{"compound": "hafnium diselenide", "space_group": "No. 14", "system": "+1% isotropic strain within the (100) plane", "method": "PET-OMAD-S (machine-learned potential)", "elastic strain energy [meV/atom]": 1.889, "⟨σ∥⟩ (tension positive) [GPa]": 1.320}
{"compound": "ZrSnO4", "space_group": "No. 65", "method": "GGA-PBEsol", "calculated minimum direct energy gap [eV]": 2.200}
{"compound": "Zr2VWMn4", "space_group": "No. 166", "method": "GGA-PBEsol", "V/N [Å³/atom]": 13.7}
{"compound": "21R-SiC", "space_group": "R3m", "system": "-0.8% biaxial strain in the (10-10) plane", "method": "GFN1-xTB (tight binding)", "hole effective mass mh* harmonically averaged over directions [m0]": 0.932, "experiment": "unstrained SiC (phase not stated): hole mass = 1 m_e (mean value)"}
{"compound": "Hf2TaMoSi4", "space_group": "No. 25", "method": "SevenNet-l3i5 (machine-learned potential)", "remark": "doubtful: it relaxed to a cell whose proportions differ from the given one's by over 8%", "modulus of rigidity (Hill average) [GPa]": 47.14, "Hill Young's modulus EH [GPa]": 127.5}
{"compound": "zirconium diselenide", "space_group": "No. 164", "method": "MACE-MPA-0+D3(BJ) (machine-learned potential)", "modulus of rigidity (Hill average) [GPa]": 23.35, "Hill Young's modulus EH [GPa]": 55.67, "second-order elastic constant C11 [GPa]": 107.7, "second-order elastic constant C12 [GPa]": 13.81, "second-order elastic constant C13 [GPa]": 4.62, "second-order elastic constant C33 [GPa]": 40.97}
{"compound": "ScIn2GaN4", "space_group": "No. 65", "system": "+2.25% [001] uniaxial strain", "method": "PET-OMat-S (machine-learned potential)", "V/N [Å³/atom]": 12.1}
{"compound": "diamond (carbon)", "method": "rev-vdW-DF2", "calculated minimum direct energy gap [eV]": 5.614, "experiment": "smallest direct gap = 7.02 eV (diamond, single crystal, 295 K, reflectance)"}
{"compound": "bismuth scandate", "space_group": "No. 161", "system": "-0.5% isotropic strain within the (0001) plane", "method": "GGA-PBE", "CBM effective mass [m0]": 0.72}
{"compound": "CsCl-type RhMg", "method": "RPBE", "formation energy per atom [eV per atom]": -0.43}
{"compound": "GdNi9Al2", "space_group": "No. 166", "method": "PBE+U", "a-axis length [Å]": 4.813, "unit-cell parameter c [Å]": 23.03}
{"compound": "cadmium iodide", "system": "two-dimensional structure", "method": "PBE+D3(BJ)", "calculated minimum direct energy gap [eV]": 2.874}
{"compound": "ZnSnO3", "space_group": "R3m", "method": "r2SCAN+D3(BJ)", "CBM effective mass [m0]": 0.14}
{"compound": "Ga3PAsSb", "space_group": "No. 44", "method": "r²SCAN", "remark": "doubtful: the result may have an error that comes from the set-up or the analysis", "lowest Γ-point phonon frequency excluding acoustic modes (imaginary reported as negative) [cm-1]": 19.64}
{"compound": "PdFeCoNi", "space_group": "No. 25", "method": "r²SCAN", "magnetic moment [Bohr magnetons per atom]": 1.47, "experiment": "Fe0.25Co0.25Ni0.25Pd0.25 (alloy, Fm-3m): saturation moment per atom = 1.478 μB (magnetization isotherm at 50 K)"}
{"compound": "Zr3Fe4Sb2", "space_group": "No. 189", "system": "+3% [11-20] uniaxial strain", "method": "MACE-MPA-0 (machine-learned potential)", "elastic strain energy [meV/atom]": 5.476, "uniaxial tensile stress (negative in compression) [GPa]": 3.228}